Calculated properties

At the DFT-HSE06 level, Rb2NpCl2F4 [C2/m] shows a calculated energy gap of 4.07 eV. According to DFT-r2SCAN, ordered Nb2Ga0.5Al0.5 [No. 124] has a calculated energy gap of 0.00 eV. According to DFT-HSE06, C12H16Cl4CuN2 [No. 15] has a calculated energy gap of 3.00 eV. At the DFT-r2SCAN level, Cu1 Ga1 Mg2 [No. 11] shows a calculated energy gap of 0.00 eV. At the DFT-HSE06 level, Ca3 O6 Rh1 [No. 148] shows a calculated energy gap of 1.60 eV. According to DFT-HSE06, As1 La1 Se1 [No. 11] has a calculated energy gap of 0.00 eV. At the DFT-HSE06 level, C12H8CoN2O6 [No. 15] shows a calculated energy gap of 2.57 eV. According to DFT-HSE06, B2 K3 O6 Yb1 [No. 58] has a calculated energy gap of 4.18 eV. According to DFT-HSE06, δ-UO3 has a calculated energy gap of 3.24 eV. Experimentally, it has a band gap of 2.17 eV (experimental value quoted from Idriss). According to r2SCAN+rVV10, C6H10N18O4 [No. 14] has a calculated energy gap of 2.33 eV. According to DFT-HSE06, Ag3 Bi1 O4 [No. 218] has a calculated energy gap of 0.00 eV. At the DFT-HSE06 level, La3AlTe6 [Cmc21] shows a calculated energy gap of 1.77 eV. At the DFT-HSE06 level, olivine-type NaHoGeO4 (remark: 4f levels left out) shows a calculated energy gap of 5.51 eV. At the GW (G₀W₀@r2SCAN) level, Ta9VO25 [I-4] shows a calculated energy gap of 4.41 eV. At the DFT-r2SCAN level, Al1 Ir2 La1 Ta1 [No. 119] shows a calculated energy gap of 0.00 eV. At the DFT-r2SCAN level, Hf2 Sc3 Zn3 [No. 71] shows a calculated energy gap of 0.00 eV. According to DFT-r2SCAN, In1 Nb14 W1 [No. 123] has a calculated energy gap of 0.00 eV. According to DFT-HSE06, La3 Ni1 S7 Si1 [No. 1] has a calculated energy gap of 2.20 eV. At the DFT-HSE06 level, Ag3 Fe1 O4 [No. 121] shows a calculated energy gap of 0.00 eV. According to DFT-HSE06, Dy1 Mn1 O3 [No. 62] (remark: 4f levels left out) has a calculated energy gap of 1.91 eV. At the DFT-HSE06 level, N5 Nd2 P1 Th1 [No. 140] (remark: 4f levels left out) shows a calculated energy gap of 2.14 eV. According to DFT-r2SCAN, Pd1 Rh3 Ti8 [No. 123] has a calculated energy gap of 0.00 eV. According to GW (G₀W₀@r2SCAN), Cs2 F6 K1 Mo1 [No. 225] has a calculated energy gap of 5.96 eV. At the DFT-HSE06 level, Ag1 Cl2 K1 [No. 14] shows a calculated energy gap of 3.65 eV.